When Al4PAsSb2 [I-4] is calculated with LDA, the ρ is 3.839 g/cc, the mean nearest-neighbour (NN) spacing is 2.454 Å, the unit-cell parameter a is 5.839 Å, the cell parameter along the c axis is 11.60 Å and the average of the 4 shortest interatomic distances from the Al site is 2.528 Å.

When Al2B4N5P [P3m1] is calculated with rev-vdW-DF2, the atomic volume is 12.0 Å^3/atom.

We ran r²SCAN+rVV10 on Nb2WMoS8 [Pmm2] (+3% biaxial strain in the (010) plane, other dimensions held) and found that its mean nearest-neighbour (NN) spacing is 2.462 Å, its smallest first-neighbour distance of molybdenum is 2.453 Å and its maximum distance from Mo to its first-shell neighbors is 2.467 Å.

When MgCu2O3 [P4mm] is calculated with LDA, the atomic volume is 11.2 Å^3/atom. Experimentally, MgCu2O3 (Pmmn) has a volume of 9.94 Å³/atom (diffraction).